Calculations on orthorhombic Sn3GeSi2 in Imm2 with PET-OMAD-S (machine-learned potential) yield a volume of 27.3 Å³ per atom.

When Ti2N (I41/amd) is measured, the volume is 12.58 Å³/atom (diffraction). With PBEsol, we obtain for δ′-Ti2N a volume of 12.3 Å³ per atom.

Calculations on monoclinic LuNbO4 in P2/c with PBEsol yield a volume of 11.7 Å³ per atom.

In experiments on SiO2 (P3221), the volume is 12.56 Å³/atom (diffraction). Calculations on orthorhombic SiO2 in Pna21 with PBE yield a volume of 15.5 Å³ per atom.

With PBEsol, we obtain for orthorhombic Hf3AlC in Cmcm a volume of 17.0 Å³ per atom.

Calculations on orthorhombic CrCoCu in Imm2 with PBEsol yield a volume of 10.8 Å³ per atom.

With MACE-MPA-0 (machine-learned potential), we obtain for orthorhombic SnSi3O8 in Pmmm a volume of 9.2 Å³ per atom.

Calculations on tetragonal CdHgTe2 in P-4m2 with PBE+D3(BJ) yield a volume of 34.2 Å³ per atom.

Calculations on monoclinic Sb4SSe3Te2 in Cm with r²SCAN+rVV10 yield a volume of 28.5 Å³ per atom.

Calculations on monoclinic Pt3TeSSe4 in Cm with PBE+D3(BJ) yield a volume of 20.2 Å³ per atom.

Calculations on cubic Li8Se3S in Pm-3m with PBEsol yield a volume of 16.9 Å³ per atom.

With GFN1-xTB (tight binding), we obtain for cubic GeSn7 in P-43m a volume of 32.7 Å³ per atom.

In experiments on Si (Fd-3m), the volume is 20.02 Å³/atom (300 K, diffraction). Calculations on open-framework Si (Si24) with PBEsol yield a volume of 21.6 Å³ per atom.

In the lab, InN (P63mc) shows a volume of 15.39 Å³/atom (diffraction). Calculations on wurtzite InN in P63mc with SevenNet-l3i5+D3(BJ) (machine-learned potential) yield a volume of 15.8 Å³ per atom.

With PBEsol, we obtain for trigonal CdHgSe2 in P3m1 a volume of 28.7 Å³ per atom.

As measured, BeO (P42/mnm) has a volume of 6.97 Å³/atom (diffraction). With Tersoff (force field), we obtain for tetragonal BeO in P42/mnm a volume of 7.9 Å³ per atom.

Experimentally, Ni2Ga3 (P-3m1) has a volume of 13.89 Å³/atom (diffraction). Calculations on trigonal Ni2Ga3 in P-3m1 with PBE yield a volume of 14.2 Å³ per atom.

Calculations on Zr2PtNi in P21/m with MACE-MPA-0 (machine-learned potential) yield a volume of 18.2 Å³ per atom.

With r²SCAN, we obtain for SnSi3 in P21/m a volume of 23.2 Å³ per atom.

As measured, TeO3 (R-3c) has a volume of 11.27 Å³/atom (diffraction). Calculations on monoclinic TeO3 in C2/m with PBE+D3(BJ) yield a volume of 14.1 Å³ per atom.

With PBE, we obtain for monoclinic MgSn3PbSe3Te2 in Cm a volume of 29.5 Å³ per atom.

In the lab, Ni3Sn4 (C2/m) shows a volume of 17.86 Å³/atom (diffraction). With PBEsol, we obtain for monoclinic Ni3Sn4 in C2/m a volume of 17.4 Å³ per atom.

When CdGa2Te4 (I-4) is measured, the volume is 31.32 Å³/atom (diffraction). With PBEsol, we obtain for defect chalcopyrite CdGa2Te4 a volume of 31.3 Å³ per atom.

With PBEsol, we obtain for Ta3NbSi4C8 in I-4m2 a volume of 12.2 Å³ per atom.

Calculations on triclinic AlGaB10N10As2 in P1 with PBE+D3(BJ) (remark: doubtful: it relaxed to a cell whose proportions differ from the given one's by over 8%) yield a volume of 12.3 Å³ per atom.

Calculations on orthorhombic GaAlAs2 in Pmc21 with PBEsol yield a volume of 22.8 Å³ per atom.

With rev-vdW-DF2, we obtain for trigonal ScSnGeSbSe5 in P3m1 a volume of 25.8 Å³ per atom.

With PBEsol, we obtain for orthorhombic In2Al2AsSb3 in Amm2 a volume of 30.2 Å³ per atom.

With PBEsol, we obtain for trigonal CdHgZn2S4 in P3m1 a volume of 22.0 Å³ per atom.

Experiment gives NiAl (Pm-3m) a volume of 11.96 Å³/atom (diffraction). With PBEsol, we obtain for B2 NiAl in Pm-3m a volume of 11.7 Å³ per atom.

Calculations on monoclinic SnSiO4 in C2 with MACE-MPA-0 (machine-learned potential) yield a volume of 19.6 Å³ per atom.

With PET-MAD-S 1.6 (machine-learned potential), we obtain for B3 BeSe a volume of 17.2 Å³ per atom.